Computed values

formula  symmetry  system  theory  remark  cell volume per atom [A^3/atom]  measured
ScPd5As  P4/mmm  -  r2SCAN meta-GGA  -  16.0  -
Zr3MoCu2  P4/mmm  -  PET-OMat-S (machine-learned potential)  -  17.9  -
Cd2ZnSeTe2  P3m1  -  revTPSS  -  30.5  -
SnGe  C2/m  at 6 GPa  PET-OMat-S (machine-learned potential)  -  27.0  -
La4Fe2Zn2BC  I4/mmm  -  r2SCAN meta-GGA  doubtful  22.5  -
Hf2Ru6B  Fm-3m  -  HSE12  -  14.0  -
Pt2AgAu  P2/m  -  DFT (PBEsol)  -  15.8  -
Li2Au2SnPbO4  C2  -  HSE06 hybrid DFT  -  16.0  -
calcite-type scandium orthoborate  R-3c  -  DFT (PBEsol)  -  10.0  volume = 9.93 Å³/atom (diffraction)
AlB4N5  I-4m2  uniaxial strain ∥ [110]: -1%  DFT (PBEsol)  -  6.7  -
Zn7S2Se3Te2  R3m  -  r2SCAN+rVV10  -  23.1  -
Ga3AlAsSb3  P3m1  uniaxial strain ∥ [11-20]: -3%  DFT (PBEsol)  -  26.8  -